DFT results

crystal  space group  system  theory  remark  result  measured
CrTi2Si6  C222  -  MACE-MPA-0 (machine-learned potential)  -  volume per atom 13.2 Å³ per atom  -
Ge5Si3  P3m1  biaxial ε∥ = +0.5%, (0001) plane  PBE  -  strain energy Es 0.622 meV atom⁻¹; mean in-plane stress (negative in compression) 0.881 GPa  -
ZnNiFe2La3  Amm2  -  PBE  -  volume per atom 21.7 Å³ per atom  -
NiFeB2  Amm2  -  r²SCAN  -  N(E) within ~0.2 eV of EF 0.291 states/eV per atom; average Fermi velocity 4.162 10⁵ m/s; degree of spin polarisation around EF -3.95 %; max. atomic spin moment ms 1.720 μ_B  -
Ti2ZrHfO8  Pmmm  biaxial ε∥ = +2%, (001) plane  PBE  -  lattice constant a 3.186 Å; unit-cell edge length b 6.868 Å; lattice parameter c 6.718 Å; ρ 5.573 g cm⁻³; average nearest-neighbour interatomic distance 2.043 Å; smallest first-neighbour distance of oxygen 2.032 Å  -
HfZrO4  Pc  +1% uniaxial strain along [100], other dimensions held  PBE  -  strain energy Es 1.190 meV atom⁻¹; axial stress under uniaxial loading (tensile positive) 3.180 GPa  -
CsCl-type CsAu  Pm-3m  -  PBE  -  lattice constant a 4.369 Å; ρ 6.568 g cm⁻³; average nearest-neighbour interatomic distance 3.784 Å  a = 4.263 Å (CsCl type), density 7.065 g/cm³ (CsCl type)
ScInN2  P3m1  -  PBEsol  -  min. optical phonon freq. at Γ (imag. as negative) 121.2 cm⁻¹; average high-frequency dielectric constant 6.921  -
Al3Sc2Y3N8  Cm  -  PBEsol  -  harmonic average of the effective mass of holes over crystal directions 0.459 mₑ  -
SnC2Si9  P3  biaxial ε∥ = +1%, (0001) plane  PBEsol  -  calculated energy gap 0.52 eV  -
beta′-AgZn  Pm-3m  -  PBEsol  -  N(E) within ~0.2 eV of EF 0.242 states/eV per atom; average Fermi velocity 14.68 10⁵ m/s  -
BaSrTi2O6 (BST50)  Amm2  keeping the BaSrHf2O6 lattice  PW91  -  harmonic average of the effective mass of holes over crystal directions 1.374 mₑ  -
In7Ag4Sb  R3m  -  SevenNet-0 (machine-learned potential)  -  formation enthalpy -0.04 eV/atom  -
HgZnCl4  -  sheet, +1.5% uniaxial strain in its plane, at right angles to a shortest lattice vector  HSE06@PBE  -  calculated smallest valence-to-conduction band gap at the same k-point 3.857 eV  -
MoWS4  -  two-dimensional (2D) nanosheet  HSE06  doubtful: the k-points may have missed a band edge, or a crossing of bands  calculated smallest valence-to-conduction band gap at the same k-point 0.278 eV  -
SnGe3  R3m  -1.5% [11-20] uniaxial strain  r²SCAN  -  mean transverse strain ε_trans 0.326 %  -
AlInSc2O6  P-6m2  keeping the Sc2YAlO6 lattice  r²SCAN  -  average nearest-neighbour interatomic distance 2.026 Å; ⟨dNN⟩ (In site, 3-fold coordination) 2.004 Å  -
Zr3O  P6322  biaxial ε∥ = +1.5%, (10-10) plane  LDA (VWN)  -  calculated energy gap 0.00 eV  -
PtCoAl2  Fm-3m  -  r²SCAN  without LO-TO splitting  highest Γ-point phonon frequency 327 cm⁻¹  -
GeBiSbS4  -  two-dimensional (2D) nanosheet  PBEsol  -  formation enthalpy -0.26 eV/atom  -
BN  Fm-3m  -  LDA  -  Voigt–Reuss–Hill shear modulus 358.5 GPa; E_VRH 835.5 GPa; energy relative to the P-6m2 phase 1644 meV atom⁻¹; Voigt-Reuss-Hill Poisson ratio ν_VRH 0.165  BN (F-43m): Poisson's ratio 0.12 (single crystal, dense-aggregate value from single-crystal elastic constants); BN (cubic (c-BN), F-43m): shear modulus 405 GPa; BN (hexagonal, P63/mmc): Young's modulus 33.9 GPa (ceramic, 297 K, hot-pressed, 97% BN, perpendicular to molding pressure)
B2NAs  C2/m  -  rev-vdW-DF2  -  volume per atom 10.9 Å³ per atom  -
PdPtTe4  C2/m  biaxial ε∥ = -0.8%, (001) plane  PBEsol  -  volume per atom 23.9 Å³ per atom  -
LaN (lanthanum nitride)  P63mc  keeping the AcN lattice  MACE-MPA-0 (machine-learned potential)  -  incompressibility 56 GPa  LaN (Fm-3m): bulk modulus 135.5 GPa (powder, high-pressure XRD)
ScPb2SbO6  I4/mmm  -  r2SCANh  -  calculated energy gap 3.90 eV  -
Sn2MgO3  -  two-dimensional (2D) nanosheet  RPBE  -  calculated energy gap 2.53 eV  -
SnTiPb2O6  Fm-3m  -  PBEsol  without LO-TO splitting  highest Γ-point phonon frequency 798 cm⁻¹  -
Ru4LaCe  F-43m  pressure: 8 GPa  MACE-MPA-0 (machine-learned potential)  -  volume per atom 17.6 Å³ per atom  -
SrTiO3 (STO)  P63/mmc  uniaxial [1-100] strain of +2%, laterally clamped  HSE06  -  calculated smallest valence-to-conduction band gap at the same k-point 3.310 eV  unstrained SrTiO3 (cubic perovskite, Pm-3m): smallest direct gap 3.75 eV (Γ-Γ)
WMoN2  P4/mmm  -  SevenNet-l3i5 (machine-learned potential)  -  formation enthalpy 0.09 eV/atom  -
VHfN2  P4/mmm  -3.6% [100] uniaxial strain  PBE  not the ground state  volume per atom 10.4 Å³ per atom  -
Ag4Zn3Sc  Im-3m  -  PET-OMat-S (machine-learned potential)  without LO-TO splitting  highest Γ-point phonon frequency 218 cm⁻¹  -